First-principles data

Compound; Space group; Theory; Result; expt.
LaPdScTe3; P2_1/m, no. 11; r2SCAN+rVV10; "Vzz at the La nucleus 6.71 ×10²¹ V/m²; lanthanum electric field gradient (EFG) asymmetry parameter 0.54; magnitude of the La quadrupole coupling constant 33.4 MHz; highest La NQR frequency 6.95 MHz; Vzz at the Sc nucleus -0.76 ×10²¹ V/m²; scandium electric field gradient (EFG) asymmetry parameter 0.69"; -
HfRh2Pd; P4/mmm, no. 123; r2SCAN; (ρλ)_max (worst transport axis) 9.17 ×10⁻¹⁶ Ω m²; -
ScPtIn2; Cmcm, no. 63; r2SCAN; "magnitude of the In quadrupole coupling constant 122 MHz; highest In NQR frequency 20.4 MHz"; -
K3CePa3Se8; R-3m, no. 166; r2SCAN+rVV10; "saturation magnetisation μ_0M_s 0.15 T; spin polarization at EF 100 %"; -
C16H20NiO10; P-1, no. 2; r2SCAN+rVV10; mean atomic volume 8.4 Å3/atom; volume 8.92 Å³/atom (293 K, diffraction)
La2Ag3Au4; Fmmm, no. 69; r2SCAN; "5d orbital population per Au atom (occupied states) 9.6; Au 5d-band center vs. EF (occupied states) -4.60 eV"; -
Mg3AuGa3Ge2; P-62m, no. 189; r2SCAN; E_form -0.23 eV/atom; -
brookite TiO2; -; r2SCAN; incompressibility 216 GPa; TiO2 (phase not stated): bulk modulus 214 GPa (adiabatic)
C7H2AgI3O2; P2_1/c, no. 14; r2SCAN; r2SCAN band gap without spin-orbit coupling 2.45 eV; -
Ta2Ir2Au; P4/mbm, no. 127; r2SCAN; "PDOS(EF) of tantalum 5d orbitals per eV per atom of Ta 0.78; PDOS(EF) of iridium 5d orbitals per eV per atom of Ir 0.30; PDOS(EF) of gold 5d orbitals per eV per atom of Au 0.12"; -
Cs2Li2US4; C2/m, no. 12; r2SCAN+rVV10; "average QTAIM atomic volume of Cs 36.1 Å3; average QTAIM atomic volume of Li 3.5 Å3; average QTAIM atomic volume of U 19.9 Å3; average QTAIM atomic volume of S 33.6 Å3"; -
AlF3; Cmmm, no. 65; r2SCAN; "me* along b 0.57 m_0; electron m* (∥ c) 0.60 m_0; electron effective mass along the a axis 0.61 m_0"; -
BaYAuTe2S; Cmcm, no. 63; r2SCAN + SOC; "spin splitting of the valence band 0.00 meV; linear spin-splitting coefficient for holes 0.00 eV Å; SOC-induced conduction-band spin splitting 0.00 meV; conduction band spin splitting parameter αc 0.00 eV Å"; -
NaPmBr4; P2/m, no. 10; r2SCAN+rVV10; "me* along b 0.43 m_0; CB effective mass me* at 4° from the a* direction 6.1 m_0"; -
La2YBi3; I4/mmm, no. 139; r2SCAN+rVV10; "Y–Bi nearest-neighbor distance 3.19 Å; La–Bi nearest-neighbor distance 3.25 Å"; -
Ag3I2Cl; P3m1, no. 156; r2SCAN+rVV10 shifted to the HSE06 gap; "n(E ⊥ c) at 589 nm 2.24; real part of the refractive index for E ∥ c at 589 nm 2.22"; -